Simulation summary

Q: What does PBEsol give for the neutral Vac_Cu defect (site 2 of 2) in Cu2S4SnZn (I-4) (32 atoms per supercell)?
A: The calculated widest DOS gap near the Fermi level EF is 0.389 eV and the calculated HOMO-LUMO gap is 0.000 eV.

Q: What does HSEsol give for Al3As2P (P3m1) (+1.2% biaxial strain in the (0001) plane ({111} of the parent cubic lattice))?
A: The calculated widest DOS gap near the Fermi level EF is 2.015 eV and the calculated HOMO-LUMO gap is 2.015 eV.

Q: What does PBEsol give for BrKO3 (R3m)?
A: The calculated widest DOS gap near the Fermi level EF is 3.511 eV and the calculated HOMO-LUMO gap is 3.511 eV.

Task: estimate the HSE03 result for Ag substituting for Cu in CuMnO2 (P-1) (1 in 8).
Answer: calculated widest DOS gap near the Fermi level EF 1.780 eV, calculated HOMO-LUMO gap 1.780 eV, M_tot per cell 0.000 μB and maximum spin magnetic moment on a single atom 3.734 μB

Task: estimate the TASK result for the neutral H_i defect in 3C-GaP (32 atoms per supercell).
Answer: calculated widest DOS gap near the Fermi level EF 1.487 eV and calculated HOMO-LUMO gap 0.204 eV
In the lab, undoped GaP (zincblende, F-43m) shows a band gap of 2.25 eV (300 K).

Task: estimate the r2SCAN result for the Mg_Al defect in spinel Al2CdS4 (Fd-3m) (25% Mg-doped).
Answer: calculated widest DOS gap near the Fermi level EF 2.669 eV and calculated HOMO-LUMO gap 0.000 eV
When Al2CdS4 (I-4) is measured, the optical gap is 3.94 eV (assuming a direct transition, at 85 K, from optical transmittance and reflectance, on a single crystal).

Q: What does LDA give for the Pb_In defect (site 1 of 3) in AlGa2In3N6 (Cm) (1 out of 9)?
A: The calculated widest DOS gap near the Fermi level EF is 0.571 eV and the calculated HOMO-LUMO gap is 0.000 eV.

Q: What does PBE give for the Zn_Ga defect in CaGaGeH (P3m1) (1 out of 9) (remark: doubtful: the k-points may have missed a band edge, or a crossing of bands)?
A: The calculated widest DOS gap near the Fermi level EF is 0.473 eV.

Task: estimate the LDA result for CdClMgO5Zn4 (P1) (closely spaced impurity pair).
Answer: calculated widest DOS gap near the Fermi level EF 0.629 eV and calculated HOMO-LUMO gap 0.000 eV

Q: What does r2SCAN give for the N_O defect (4-fold site) in GeO6SnZn2 (R3) (1 out of 24)?
A: The calculated widest DOS gap near the Fermi level EF is 1.476 eV and the calculated HOMO-LUMO gap is 1.476 eV.

Task: estimate the PBE+D3(BJ) result for the neutral Se_Te defect in MoSe3TeW (P3m1) (24 atoms per supercell).
Answer: calculated widest DOS gap near the Fermi level EF 0.693 eV and calculated HOMO-LUMO gap 0.693 eV

Q: What does r2SCAN give for beta-Y2Si2O7 (C2/m)?
A: The calculated widest DOS gap near the Fermi level EF is 5.455 eV and the calculated HOMO-LUMO gap is 5.455 eV.

Q: What does HSE06@PBE give for the neutral Vac_Se defect in MoSeTe (P6_3mc) (24 atoms per supercell)?
A: The calculated widest DOS gap near the Fermi level EF is 0.483 eV and the calculated HOMO-LUMO gap is 0.483 eV.

Q: What does PBE give for AgCu5I6 (Pm)?
A: The calculated widest DOS gap near the Fermi level EF is 1.020 eV and the calculated HOMO-LUMO gap is 1.020 eV.

Q: What does HSE06@PBE give for the neutral Ga_Al defect in CuAu-ordered AlGaN2 (P-4m2) (32 atoms per supercell)?
A: The calculated widest DOS gap near the Fermi level EF is 4.073 eV and the calculated HOMO-LUMO gap is 4.073 eV.

Task: estimate the PBE result for O3W (Pm-3m).
Answer: calculated widest DOS gap near the Fermi level EF 0.652 eV and calculated HOMO-LUMO gap 0.652 eV
As measured, O3W (monoclinic, P21/c) has a band gap of 2.8 eV.

Q: What does HSE06@PBE give for the neutral Vac_O defect in C2CaK2O6 (C2/m) (33 atoms per supercell)?
A: The calculated widest DOS gap near the Fermi level EF is 4.741 eV and the calculated HOMO-LUMO gap is 4.741 eV.

Q: What does PBEsol give for Mg2O7Zn5 (R3m)?
A: The calculated widest DOS gap near the Fermi level EF is 0.995 eV and the calculated HOMO-LUMO gap is 0.995 eV.

Q: What does HSE06 give for HfSSe3Sn (P3m1)?
A: The calculated widest DOS gap near the Fermi level EF is 1.162 eV and the calculated HOMO-LUMO gap is 1.162 eV.

Task: estimate the HSE06@PBE result for N substituting for O (site 1 of 2) in GaAlO3 (R32) (1 in 24).
Answer: calculated widest DOS gap near the Fermi level EF 2.646 eV, calculated HOMO-LUMO gap 2.542 eV, M_tot per cell 1 μB and maximum spin magnetic moment on a single atom 0.264 μB
Measurements on GaAlO3 (alloy, R-3c) find a band gap of 6.45 eV (film, XPS energy-loss onset).

Q: What does LAK give for the Sn_Ge defect (site 3 of 4) in Ge2Si (P-1) (1 out of 16)?
A: The calculated widest DOS gap near the Fermi level EF is 0.740 eV and the calculated HOMO-LUMO gap is 0.740 eV.

Q: What does PBEsol give for the Nb_Ti defect in anatase O2Ti (1 out of 10)?
A: The calculated widest DOS gap near the Fermi level EF is 2.200 eV and the calculated HOMO-LUMO gap is 0.000 eV.
Measurements on undoped O2Ti (anatase, I41/amd) find a band gap of 3.3 eV (298 K, stated as direct).

Task: estimate the HSE03 result for the neutral Vac_Se defect in a sheet of Sc2SeTe2 (35 atoms per supercell).
Answer: calculated widest DOS gap near the Fermi level EF 1.044 eV, calculated HOMO-LUMO gap 0.216 eV, M_tot per cell 0.000 μB and maximum spin magnetic moment on a single atom 0.000 μB

Q: What does r²SCAN+D3(BJ) give for the As_S defect (next to 3 Sn) in S2Se2SnTi (P3m1) (1 out of 8) (remark: doubtful)?
A: The calculated widest DOS gap near the Fermi level EF is 0.339 eV.

Task: estimate the PBE result for ClCu3S3Te (Cm) (at a (10-10) biaxial strain of -1.6%).
Answer: calculated widest DOS gap near the Fermi level EF 0.739 eV and calculated HOMO-LUMO gap 0.739 eV

Task: estimate the vdW-DF-C09 result for AlIn3O6 (R3).
Answer: calculated widest DOS gap near the Fermi level EF 1.684 eV and calculated HOMO-LUMO gap 1.684 eV

Q: What does HSE06@PBE give for the neutral Vac_S defect in SSeZn2 (P-4m2) (32 atoms per supercell)?
A: The calculated widest DOS gap near the Fermi level EF is 2.476 eV and the calculated HOMO-LUMO gap is 2.476 eV.

Q: What does PBE+rVV10L+U give for a neutral Bi-on-Te antisite (next to 3 Bi) in MnBi2Te4 (R-3m) (28-atom cell) (remark: doubtful: the moment doesn't fit the electron count, so bands are partly filled on this k-mesh)?
A: The calculated widest DOS gap near the Fermi level EF is 0.212 eV and the calculated HOMO-LUMO gap is 0.000 eV.
Experimentally, undoped MnBi2Te4 (R-3m) has a band gap of 0.17 eV (single crystal, 30 K, infrared interband onset).

Q: What does PBEsol give for the neutral Vac_Zn defect (site 2 of 2) in 4H-SZn (P6_3mc) (32 atoms per supercell)?
A: The calculated widest DOS gap near the Fermi level EF is 2.107 eV and the calculated HOMO-LUMO gap is 0.000 eV.
When undoped SZn (4H, P63mc) is measured, the band gap is 3.85 eV.

Q: What does LDA give for the Tl_K defect in perovskite F3KNi (Pm-3m) (1 out of 6)?
A: The calculated widest DOS gap near the Fermi level EF is 1.011 eV and the calculated HOMO-LUMO gap is 1.011 eV.
Experimentally, undoped F3KNi (cubic perovskite, Pm-3m) has a band gap of 6.2 eV (approximate value).

Task: estimate the PBE0@PBE result for the neutral Vac_Te defect (next to 3 Ge and 3 Sb) in a sheet of GeSb2SeTe3 (28 atoms per supercell).
Answer: calculated widest DOS gap near the Fermi level EF 1.196 eV and calculated HOMO-LUMO gap 1.196 eV

Task: estimate the LDA result for Ge substituting for Ga (site 2 of 2) in gamma-GaSe (R3m) (1 in 14).
Answer: calculated widest DOS gap near the Fermi level EF 0.215 eV and calculated HOMO-LUMO gap 0.000 eV
When undoped GaSe (R3m) is measured, the band gap is 2.0 eV.